Computed values

Lu2AsBi (space group No. 166), on the lattice of La2AsBi by r²SCAN (remark: doubtful) → lowest optical phonon at the zone centre (negative if imaginary) 39.56 cm⁻¹
MgTa2O6 (space group No. 136), -3% biaxial strain in the (001) plane by PBEsol → lowest optical phonon at the zone centre (negative if imaginary) 29.06 cm⁻¹, mean electronic relative permittivity 5.181, long-wavelength refractive index (mean over directions) 2.276, birefringence (extraordinary less ordinary index) 0.121 [experiment: unstrained MgTa2O6 (P42/mnm): refractive index 2.07 (in the basal plane, direct focusing in a polarizing microscope)]
ZrRuRhGa (space group No. 216) by HSEsol → lowest optical phonon at the zone centre (negative if imaginary) 189.0 cm⁻¹
HgCd4STe4 (space group No. 160) by Stillinger-Weber (force field) → lowest optical phonon at the zone centre (negative if imaginary) 28.99 cm⁻¹
Pb5SnTe6 (space group No. 12), +1.5% biaxial strain in the (100) plane by GFN1-xTB (tight binding) → lowest optical phonon at the zone centre (negative if imaginary) 31.06 cm⁻¹
CdZn3Se2Te2 (space group No. 8), +3.6% biaxial strain in the (001) plane by HSE06 → lowest optical phonon at the zone centre (negative if imaginary) 43.82 cm⁻¹
Co2NiSi3P6 (space group No. 5) by MACE-MPA-0 (machine-learned potential) → lowest optical phonon at the zone centre (negative if imaginary) 48.23 cm⁻¹
rhombohedral Bi2Te3 by r2SCAN+D3(BJ) → lowest optical phonon at the zone centre (negative if imaginary) 38.56 cm⁻¹, mean lattice thermal conductivity at 300 K 1.654 W/(m K), lattice thermal conductivity across the c axis at 300 K 2.176 W/(m K), mean lattice thermal conductivity at 300 K with a single isotope of each element 1.663 W/(m K) [experiment: thermal conductivity 3 W/(m K) (tetradymite, 300 K), thermal conductivity 2 W/(m K) (single crystal, 2.3e+19 carriers per cm³, in the basal plane, 300 K, n-type)]
Ga3AlAs2Sb2 (space group R3m), +2% uniaxial strain along [1-100], other dimensions held by PBEsol → lowest optical phonon at the zone centre (negative if imaginary) 38.81 cm⁻¹
W4Mo (space group No. 69), +0.8% uniaxial strain along [010] by r²SCAN → lowest optical phonon at the zone centre (negative if imaginary) 81.13 cm⁻¹
Cd3Zn4Se7 (space group No. 160), +1% biaxial strain in the (0001) plane by Stillinger-Weber (force field) → lowest optical phonon at the zone centre (negative if imaginary) 26.26 cm⁻¹
BaCaMo2N2 (space group No. 115) by PET-MAD-S 1.6 (machine-learned potential) → lowest optical phonon at the zone centre (negative if imaginary) 96.07 cm⁻¹
SrPbP (space group No. 129), at 3 GPa by PBEsol → lowest optical phonon at the zone centre (negative if imaginary) 39.26 cm⁻¹
Sc6YGaO12 (space group R-3) by HSEsol → lowest optical phonon at the zone centre (negative if imaginary) 124.9 cm⁻¹
KNa2H3 (space group No. 71) by LDA → lowest optical phonon at the zone centre (negative if imaginary) 48.52 cm⁻¹
YGa3N4 (space group R3m) by PBEsol → lowest optical phonon at the zone centre (negative if imaginary) 41.27 cm⁻¹